hexagonal ordered TiSi0.5Ge0.5 (P-6m2, no. 187) (-2.4% biaxial strain in the (0001) plane) was studied in DFT-PBEsol (remark: doubtful), where its N(E) within ~0.2 eV of E_F equals 0.678 states/eV per atom.
Within DFT-PBEsol, tetragonal ordered In0.2Ga0.8As (I-4m2, no. 119) is found to have a V/N of 23.7 Å3/atom.
Within DFT-PBE, monoclinic BaSrHfZrO6 (P2/m, no. 10) (at 8 GPa) is found to have an orientationally averaged effective hole mass (harmonic average) of 1.262 m_0.
Within PBE+D3(BJ), ZrPtS4 (P2/m) is found to have an orientationally averaged effective hole mass (harmonic average) of 0.530 m_0.
CdCr2S4 thiospinel was studied in DFT-r2SCAN (remark: doubtful: it includes the strain energy of another functional's geometry), where its formation energy from the elements equals -1.03 eV atom⁻¹.
RbLiSe2 (P63/mmc) was studied in DFT-PBEsol, where its density equals 3.733 g cm⁻³, its mean nearest-neighbour distance equals 2.833 angstrom, its a equals 5.108 angstrom, its unit cell dimension c equals 9.854 angstrom and its avg. NN distance at the Rb site (6 neighbors) equals 3.197 angstrom.
Within DFT-PBE, rhombohedral ordered In1.5Al0.5O3 (R3, no. 146) is found to have a formation energy from the elements of -1.87 eV atom⁻¹.
Within DFT-r2SCAN, hexagonal BaMg2 (P63/mmc, no. 194) is found to have a V/N of 33.8 Å3/atom. Experiment gives BaMg2 (P63/mmc) a volume of 34.16 Å³/atom (diffraction).
rhombohedral Tl3AsS3 (R3m, no. 160) (+1% biaxial strain in the (11-20) plane) was studied in PET-OMat-S (machine-learned potential), where its V/N equals 29.6 Å3/atom. Experiment gives unstrained Tl3AsS3 (R3m) a volume of 26.41 Å³/atom (diffraction).
Within MS2, LuAu2B2C (I4/mmm) is found to have a N(E) within ~0.2 eV of E_F of 0.220 states/eV per atom.
Within DFT-PBEsol, BaMnAu2 (P4/mmm) (-0.5% biaxial strain in the (110) plane) is found to have an a of 3.429 angstrom, a unit cell dimension c of 7.449 angstrom, a density of 11.11 g cm⁻³, a mean nearest-neighbour distance of 2.929 angstrom, a shortest bond length from Au to its first coordination sphere of 2.787 angstrom and a d_max from Au to its first coordination shell of 2.807 angstrom.
Within DFT-PBEsol, orthorhombic GaBPSb (Pmm2, no. 25) is found to have a density of 5.206 g cm⁻³, a mean nearest-neighbour distance of 2.146 angstrom, an a of 3.275 angstrom, a b-axis lattice constant of 3.939 angstrom, a unit cell dimension c of 5.768 angstrom and an avg. NN distance at the B site (4 neighbors) of 2.138 angstrom.
Hg4MgSeTe4 (I-4) was studied in SevenNet-l3i5 (machine-learned potential), where its frequency of the lowest Γ-point optical mode (negative values denote imaginary frequencies) equals 18.90 cm⁻¹.
Within PET-OMat-S (machine-learned potential), orthorhombic Ni2PdIn3 (Cmmm, no. 65) is found to have a V/N of 18.7 Å3/atom.
Within PBE+D3(BJ), trigonal SnZrSe4 (P-3m1, no. 164) is found to have a density of 5.817 g cm⁻³, a mean nearest-neighbour distance of 2.706 angstrom, an a of 3.788 angstrom, a unit cell dimension c of 24.16 angstrom and an avg. NN distance at the Zr site (6 neighbors) of 2.696 angstrom.
Within DFT-r2SCAN, monoclinic Si4CSn3 (Pm, no. 6) (+1% uniaxial strain along [010]) is found to have a V/N of 22.1 Å3/atom.
cubic SnOS (P213, no. 198) was studied in DFT-PBEsol (remark: doubtful), where its mean nearest-neighbour distance equals 2.290 angstrom, its a equals 5.719 angstrom and its avg. NN distance at the Sn site (3 neighbors) equals 2.111 angstrom.
monoclinic In2Sb2SeTe5 (Cm, no. 8) was studied in PBE+D3(BJ), where its N(E) within ~0.2 eV of E_F equals 0.256 states/eV per atom.
Within WC, trigonal InGa2PAs2 (P3m1, no. 156) is found to have a calculated electronic band gap of 0.00 eV.
Within DFT-r2SCAN, trigonal Zn5HgS3Te3 (P3m1, no. 156) is found to have an effective mass of electrons of 0.13 m_0.
A sheet of LaYGeI2 (-1.5% biaxial strain in its plane) was studied in HSE06@PBE, where its calculated electronic band gap equals 0.61 eV.
Within r2SCAN+D3(BJ), Ga2TeSe (R3m) is found to have an orientationally averaged effective hole mass (harmonic average) of 0.300 m_0, a G_VRH of 18.32 GPa, an E_VRH of 45.12 GPa, an elastic stiffness c11 of 90.00 GPa and an elastic stiffness c12 of 22.19 GPa.
rhombohedral ScBiFe2O6 (R3, no. 146) was studied in MACE-MPA-0 (machine-learned potential), where its G_VRH equals 54.05 GPa, its E_VRH equals 142.6 GPa, its elastic stiffness c11 equals 237.8 GPa, its elastic stiffness c12 equals 123.6 GPa, its elastic stiffness c13 equals 80.41 GPa and its elastic stiffness c33 equals 169.5 GPa.
Within DFT-PBEsol, CoNi2 (Fm-3m) is found to have a density of 7.850 g cm⁻³, a mean nearest-neighbour distance of 2.297 angstrom, an a of 5.304 angstrom and an avg. NN distance at the Ni site (4 neighbors) of 2.297 angstrom.